Calculated properties

DFT-HSE06 predicts that SrZrGe2O7 [C2] has a calculated bandgap of 5.81 eV. HSE06+D3 gives MoSeBr [F-43m] a calculated bandgap of 1.78 eV. r2SCAN+rVV10 gives HfVGe [I4/mmm] a calculated bandgap of 0.00 eV. As measured, Tl2TeI6 (P21/c) has an optical gap of 1.47 eV (optical). r2SCAN+rVV10 gives Tl2TeI6 [P21/c] a calculated bandgap of 1.67 eV. DFT-HSE06 predicts that La2LuO4I [P4/mmm] has a calculated bandgap of 3.59 eV. r2SCAN+rVV10 gives BaCaSi [Pnma] a calculated bandgap of 0.40 eV. DD-r2SCANH with spin-orbit coupling gives CuAlSiSe4 [I-4] a calculated bandgap of 2.59 eV. DD-r2SCANH with spin-orbit coupling gives BiAsO4 [I41/amd] a calculated bandgap of 4.87 eV.